## Bi1 Cu1 Se3 Sn1 [P2₁/m], neutral point defect Cu_Sn, 24-atom supercell
DFT-HSE06 results
calculated largest eigenvalue gap in the neighborhood of the Fermi level: 0.535 eV
calculated occupied-unoccupied gap: 0.376 eV
net spin magnetic moment per cell: 1 μB
largest on-site spin moment: 0.272 μB

## clinopyroxene MgGeO₃ [C2/c]
HSE03 results
calculated largest eigenvalue gap in the neighborhood of the Fermi level: 4.264 eV
calculated occupied-unoccupied gap: 4.264 eV
experimental value: MgGeO3 (Pbca): optical gap 5.68 eV (polycrystal, 295 K, diffuse reflectance)

## CdZn3S3Te [R3m], neutral Zn interstitial, 32-atom cell
DFT-HSE06 results
calculated largest eigenvalue gap in the neighborhood of the Fermi level: 2.403 eV
calculated occupied-unoccupied gap: 2.403 eV

## 4H-SiC, point defect Mn_Si (site 2 of 2), 1-in-16 replacement
DFT-PBEsol results
calculated largest eigenvalue gap in the neighborhood of the Fermi level: 0.609 eV
calculated occupied-unoccupied gap: 0.000 eV
experimental value: undoped SiC (4H, P63mc): band gap 3.28 eV (300 K)

## Br2 N3 S2 V1 [P1̄], neutral point defect Xeᵢ, 32-atom supercell
HSE06+D3(BJ) results
calculated largest eigenvalue gap in the neighborhood of the Fermi level: 1.585 eV
calculated occupied-unoccupied gap: 1.585 eV

## Ge5 Si7 [Pm], point defect Sn_Si (site 3 of 7), 1-in-14 replacement
DFT-r2SCAN results
calculated largest eigenvalue gap in the neighborhood of the Fermi level: 0.629 eV
calculated occupied-unoccupied gap: 0.629 eV

## Na4Ag2PSb [Amm2]
PBEsol+D3(BJ) results
calculated largest eigenvalue gap in the neighborhood of the Fermi level: 0.586 eV
calculated occupied-unoccupied gap: 0.586 eV

## Zn4P6N12S [I-43m], Sn substituting for P, 1 in 12
AM05 results
calculated largest eigenvalue gap in the neighborhood of the Fermi level: 3.873 eV
calculated occupied-unoccupied gap: 0.000 eV

## Mg2 S5 Te1 Zn4 [P3], point defect Ca_Mg (4-fold site), 1-in-6 replacement
r2SCANh results
calculated largest eigenvalue gap in the neighborhood of the Fermi level: 3.395 eV
calculated occupied-unoccupied gap: 3.395 eV

## Cd1 Cu2 Ge1 S2 Se2 [C2], point defect Hg_Cd, 1-in-4 replacement
DFT-HSE06 results
calculated largest eigenvalue gap in the neighborhood of the Fermi level: 1.139 eV
calculated occupied-unoccupied gap: 1.139 eV

## Mg1 O6 Si2 Sn1, neutral point defect Mg_Si in a sheet, 30-atom supercell
revTPSS results
calculated largest eigenvalue gap in the neighborhood of the Fermi level: 3.292 eV
calculated occupied-unoccupied gap: 0.020 eV

## Al1 Ga3 O8 Si1 [Cm], point defect Cl_O (site 2 of 8), 1-in-16 replacement
v2-sregTM results
calculated largest eigenvalue gap in the neighborhood of the Fermi level: 2.844 eV
calculated occupied-unoccupied gap: 0.000 eV

## α-SrSiO3 [C2/c]
rSCAN results
calculated largest eigenvalue gap in the neighborhood of the Fermi level: 5.283 eV
calculated occupied-unoccupied gap: 5.283 eV

## Cd3 Hg1 Se4 [Pm]
r2SCAN+D4 results
calculated largest eigenvalue gap in the neighborhood of the Fermi level: 0.587 eV
calculated occupied-unoccupied gap: 0.587 eV

## MgIn2Se4 [P-42m], neutral O interstitial, 28-atom cell
M05 results
calculated largest eigenvalue gap in the neighborhood of the Fermi level: 3.084 eV
calculated occupied-unoccupied gap: 3.084 eV

## Cd1 Mg1 Te2 [Pmc2₁]
WC results
calculated largest eigenvalue gap in the neighborhood of the Fermi level: 1.534 eV
calculated occupied-unoccupied gap: 1.534 eV

## Ba1 O3 Zr1 [Imma]
DFT-r2SCAN results
remark: doubtful
calculated largest eigenvalue gap in the neighborhood of the Fermi level: 3.732 eV
calculated occupied-unoccupied gap: 3.732 eV
experimental value: Ba1 O3 Zr1 (cubic perovskite, Pm-3m): band gap 5.33 eV

## Fe1 I1 K2 O6 [Fm3̄m], neutral point defect V_O, 40-atom supercell
r2SCAN+rVV10 results
remark: not the ground state
calculated largest eigenvalue gap in the neighborhood of the Fermi level: 0.224 eV
calculated occupied-unoccupied gap: 0.224 eV

## Hf3 S3 Se7 Sn2 [P3m1], neutral point defect V_Se (site 5 of 7), 45-atom supercell
r2SCAN+rVV10 results
calculated largest eigenvalue gap in the neighborhood of the Fermi level: 0.637 eV
calculated occupied-unoccupied gap: 0.637 eV

## Ge1 I2 [P6₃mc], point defect Au_Ge, 1-in-8 replacement
DFT-HSE06 results
calculated largest eigenvalue gap in the neighborhood of the Fermi level: 1.622 eV
calculated occupied-unoccupied gap: 0.720 eV
net spin magnetic moment per cell: 1 μB
largest on-site spin moment: 0.286 μB
experimental value: undoped Ge1 I2 (P-3m1): band gap 2.59 eV (optical measurement)

## BaNiO3 [P63mc], Si substituting for Ni, 1 in 6
sX-LDA results
calculated largest eigenvalue gap in the neighborhood of the Fermi level: 3.172 eV
calculated occupied-unoccupied gap: 3.172 eV

## As2 Ba4 Cl1 I1 [P2/m], point defect Br_Cl, 1-in-4 replacement
DFT-r2SCAN results
calculated largest eigenvalue gap in the neighborhood of the Fermi level: 1.390 eV
calculated occupied-unoccupied gap: 1.390 eV

## Ba1 Br1 H1 O1 [Pnma], point defect Te_Br, 1-in-8 replacement
r2SCAN0 results
calculated largest eigenvalue gap in the neighborhood of the Fermi level: 2.809 eV
calculated occupied-unoccupied gap: 2.469 eV
net spin magnetic moment per cell: 1 μB
largest on-site spin moment: 0.581 μB

## Al3 As2 In3 P4 [P3m1], point defect S_P (site 4 of 4), 1-in-12 replacement
r2SCAN-L results
calculated largest eigenvalue gap in the neighborhood of the Fermi level: 0.717 eV
calculated occupied-unoccupied gap: 0.000 eV

## Zn2OSe [I-42d], S substituting for Se, 1 in 8
DFT-PBEsol results
calculated largest eigenvalue gap in the neighborhood of the Fermi level: 0.663 eV
calculated occupied-unoccupied gap: 0.663 eV

## Se2 Sn1, point defect Bi_Se in a sheet, 1-in-24 replacement
r2SCAN+D3(BJ) results
calculated largest eigenvalue gap in the neighborhood of the Fermi level: 0.614 eV
calculated occupied-unoccupied gap: 0.000 eV

## Li2 Na1 Sb1 [Fm3̄m], neutral point defect Na_Li, 32-atom supercell
B1WC results
calculated largest eigenvalue gap in the neighborhood of the Fermi level: 1.437 eV
calculated occupied-unoccupied gap: 1.437 eV

## Bi1 I1 Se1 [P2₁/m], point defect Te_I, 1-in-8 replacement
rVV10 results
calculated largest eigenvalue gap in the neighborhood of the Fermi level: 0.733 eV
calculated occupied-unoccupied gap: 0.000 eV
experimental value: undoped Bi1 I1 Se1 (Pnma): optical gap 1.28 eV (optical absorption)

## In2GaAl3Sb6 [P1]
HSEsol results
calculated largest eigenvalue gap in the neighborhood of the Fermi level: 1.149 eV
calculated occupied-unoccupied gap: 1.149 eV

## Hg1 I2 Mg1 [P6₃/mmc], point defect Cl_I, doped with 25% chlorine
DD-r2SCANH results
calculated largest eigenvalue gap in the neighborhood of the Fermi level: 4.536 eV
calculated occupied-unoccupied gap: 4.536 eV

## Ag3 Cl4 Cu1 [I4̄2m]
DFT-r2SCAN results
calculated largest eigenvalue gap in the neighborhood of the Fermi level: 0.727 eV
calculated occupied-unoccupied gap: 0.727 eV

## O8 Sr6 Zr1 [Fm3̄m]
DD-RSH-CAM results
calculated largest eigenvalue gap in the neighborhood of the Fermi level: 6.702 eV
calculated occupied-unoccupied gap: 6.702 eV